Calculated properties

According to SCAN, Sc6Sb2PS3 [C2/m] has a calculated electronic band gap of 0.00 eV.

According to r²SCAN, MoNbW2C2 [Pm] has a calculated density of 12.52 g/cm³, a mean distance to the closest neighbouring atom of 2.127 angstrom, a unit cell dimension a of 4.703 angstrom, a length of lattice vector b of 3.073 angstrom, a cell parameter along the c axis of 5.327 angstrom and a conventional unit cell angle β of 90.16 deg.

According to HSE, ZnRbAs [P-6m2] (lattice parameters set to KZnAs values) has a calculated electronic band gap of 1.16 eV.

At the HSE level, SnCuNiMg [F-43m] shows a ΔHf of -0.24 eV atom⁻¹.

At the vdW-DF-cx level, CsNaS [P-6m2] shows a volume per atom of 32.0 Å³ per atom. Experimentally, CsNaS (P4/nmm) has a volume of 30.43 Å³/atom (diffraction).

At the HSE level, In2CuAgS4 [I-4] (at 4 GPa) shows a unit cell dimension a of 5.592 angstrom, a cell parameter along the c axis of 11.18 angstrom, a calculated density of 5.030 g/cm³, a mean distance to the closest neighbouring atom of 2.361 angstrom and a ⟨d⟩ from the S site to its 4 NNs of 2.423 angstrom.

According to GGA-PBEsol, Ga3BP4 [P-4m2] (biaxial ε∥ = +2.25%, (001) plane) (remark: without LO-TO splitting) has a maximum zone-center phonon frequency (no LO-TO splitting) of 619 cm⁻¹.

According to evGW0@r2SCAN, Rh4Zr4As3P [P-43m] has a calculated electronic band gap of 1.86 eV.